First-principles data

With r²SCAN+rVV10, we obtain for a (0001) slab of gamma-InSe (R3m, no. 160) a surface energy of 0.13 J/m2.
Calculations on a (110) slab of Ca₂ZrO₄ (Pbam, no. 55) with r2SCAN meta-GGA yield a surface energy of 1.27 J/m2.
With phonons alone in r²SCAN, at 300 K, we obtain for ScNiAl₂ (Cmcm, no. 63) a conduction-electron mean free path at 300 K calculated with r2SCAN plus any correction for spin-orbit interaction of 10.1 nm and a resistivity due to phonon scattering at 300 K, calculated with the r2SCAN functional and any correction for spin-orbit interaction of 17.08 μΩ·cm.
With harmonic phonons (r²SCAN+U, with PBEsol+U's Born charges), we obtain for Mg₃Fe₄V₆O₂₄ (P1̄, no. 2) a lowest optical phonon frequency at Γ from r2SCAN+U (negative if imaginary) of -60 1/cm, a r2SCAN+U wavenumber of the highest optical mode at Γ excluding the non-analytical term of 1002 1/cm, a wavenumber of the softest cell-doubling mode from r²SCAN+U (negative when imaginary) of -72 1/cm, a wavenumber of the largest imaginary mode at the r²SCAN+U level (written as negative, 0 if absent) of -72 1/cm and a maximum phonon frequency (r2SCAN+U) of 1027 1/cm.
In the lab, SrZnSnSe4 (orthorhombic) shows a band gap of 2.14 eV. Calculations on SrZnSnSe4 (Ama2) with HSE06 hybrid DFT yield a calculated electronic band gap of 2.68 eV.
In experiments on Sb2Te2Se (R-3m), the band gap is 0.34 eV (296 K, optical transmission). Calculations on tetradymite-type Sb₂Te₂Se with optB88-vdW yield a calculated electronic band gap of 0.00 eV.
Calculations on the (100) surface of YSb3Se6 (P21/m) with r²SCAN+rVV10 yield a surface energy of 0.26 J/m2.
As measured, CoCrO4 (Cmcm) has a volume of 11.92 Å³/atom (diffraction). Calculations on CoCrO₄ (Cmcm, no. 63) with r2SCAN meta-GGA yield a V/N of 11.6 Å³/atom.
Calculations on La₃ScO₆ (R3̄, no. 148) with Boltzmann equation in r²SCAN yield an off-diagonal share of κ_lat at 300 K with the r2SCAN meta-GGA of 7.80 %, a κL anisotropy (max/min) at 300 K from the r²SCAN phonon BTE of 1.14, a lattice thermal conductivity along the least conductive direction at 300 K (BTE, r2SCAN) of 4.90 W m⁻¹ K⁻¹, a mean phonon Γ/ω (r2SCAN, 300 K) of 2.7 % and an average lattice thermal conductivity at 300 K from the Boltzmann transport equation with r2SCAN of 5.35 W m⁻¹ K⁻¹.
With r2SCAN meta-GGA, we obtain for a (131) slab of Sc₆S₅ (C2/m, no. 12) a workfunction of 2.81 eV.
With r2SCAN meta-GGA, we obtain for chalcopyrite BeGeN₂ an E_f of -0.76 eV atom⁻¹.
Calculations on HfBe₂ (P6/mmm, no. 191) (wavelength: 555, thickness: 200) with DFT (PBEsol) yield a lowest plasma energy ħω_p over all polarisations of 4.76 eV, a ratio of the second-largest to the largest principal plasma energy of 0.80, a reflectivity at 555 nm of 50 %, a −Re(ε)/Im(ε) at a wavelength of 555 nm of 0.41, a CIE 1976 lightness (L*) of 76 and a CIE a* of 4.
As measured, ZnS (phase not stated) has an electronic permittivity of 5.2 (optical dielectric constant). Calculations on 10H-ZnS with r2SCAN meta-GGA yield a r2SCAN electronic dielectric constant of 5.42.
With r²SCAN+rVV10, we obtain for MgPt2Ge (Cmcm) an E_f of -0.64 eV atom⁻¹.
Calculations on SrCuSbOSe₂ (P2₁/m, no. 11) with r²SCAN+rVV10 yield an E_f of -1.33 eV atom⁻¹.
With r2SCAN meta-GGA, we obtain for a (110) slab of TiW₂Re (F4̄3m, no. 216) a surface energy of 3.29 J/m2.
Calculations on anti-CdI2-type Ti₂O with r²SCAN+D4 yield an E_f of -2.01 eV atom⁻¹.
Experimentally, As2S5 (amorphous) has an optical gap of 2.2 eV (optical absorption edge). Calculations on As2S5 (Fdd2) with HSE06 hybrid DFT yield a calculated electronic band gap of 2.42 eV.
With r2SCAN meta-GGA, we obtain for Sc₅O₂ (C2/c, no. 15) a bulk modulus K of 102 GPa.
With HSE06 hybrid DFT, we obtain for Zn2SiS4 (I-4) (temperature: 300) a BTE-predicted c-direction phonon thermal conductivity κph at 300 K in HSE06 of 10.43 W m⁻¹ K⁻¹.
With r²SCAN's bands fitted to HSE06's (without spin-orbit coupling), we obtain for InTe (P6₃/mmc, no. 194) (temperature: 600, bands: hse06, carriers: holes, doping: 19) an Eg (HSE06) of the input bands of 0.81 eV.
With r²SCAN+rVV10, we obtain for ZnGaAlS4 (I-4) a shear modulus of 32 GPa and an E of 80 GPa.
Calculations on Pb3MoO6 (C2/c) with r²SCAN+rVV10 yield a shear modulus of 13 GPa and an E of 34 GPa.
With r2SCAN meta-GGA, we obtain for a (114) slab of Mn₄Fe₃Al (Immm, no. 71) a surface energy of 1.99 J/m2.
Calculations on V3MoO6 (R3) (start: HSE06) with G0W0@HSE06 yield an Eg (G0W0/HSE06) of 2.07 eV, a spin-conserving Eg^dir (G0W0/HSE06) of 2.12 eV, an energy separation between spin-up and spin-down conduction band minima from one-shot GW on HSE06 of 0.00 eV and an exchange splitting of the valence band maximum from G0W0 on top of HSE06 of 0.00 eV.
Calculations on Li2SnSe3 (Cc) with r²SCANh yield an ion-clamped dielectric constant of 4.90, a frequency of the lowest Γ-point optical mode of 46 1/cm and an ω_max(Γ) with LO–TO splitting of 389 1/cm.
Calculations on a (150) slab of Sr₂Pt₄In₃ (Cmce, no. 64) with r2SCAN meta-GGA yield a surface energy of 0.90 J/m2.
Calculations on MgCdZn₂O₄ (I4̄2m, no. 121) with derived from AMSET without the carriers' screening of phonons (r²SCAN's bands fitted to HSE06's, with spin-orbit coupling), and from the phonons' Boltzmann equation (r²SCAN) yield an n-type zT_max at 900 K with κ_lat extrapolated from 300 K of 0.0675.
With r²SCAN+rVV10, we obtain for Ca3HgO4 (Pmmn) a shear modulus of 26 GPa and an E of 71 GPa.
Calculations on AgBr2 (P-1) with r²SCAN+rVV10 yield a bulk modulus K of 20 GPa.
With r²SCAN with the coupling to phonons, we obtain for LiBa4Ag3 (Pmm2) a Sommerfeld coefficient γ (r2SCAN, SOC-corrected where applicable) of 21.30 mJ/(mol K²).
With DFT (PBEsol), we obtain for DyB₂C₂ (P4/mbm, no. 127) a bulk modulus K of 192 GPa.